Simulation summary

PBE gives ferroelectric Sn₂P₂S₆ a volume of 25.4 Å³/atom. In the lab, it shows a volume of 22.86 Å³/atom (diffraction).